AlB₃N₂P₂ in Cm, #8, (010)-oriented surface, 7.6 Å film
functional: GGA-PBEsol
electron affinity: 4.1 eV

α-SnSe in Pnma, #62, 2D sheet, 4 layers
functional: HSE06@PBE
electron affinity: 3.5 eV
observed: SnSe (orthorhombic (GeS-type, Pnma)): electron affinity = 4.03 eV ((100) face, photoemission plus optical absorption)

Zn₂CdS₃ in I4̄m2, #119, (100)-oriented surface, 3.9 Å film
functional: PBEsol+D3(BJ)
electron affinity: 3.5 eV

InP, thin (110)-oriented layer, about 8 Å thick, with N for the outermost P
functional: GGA-PBE
electron affinity: 4.5 eV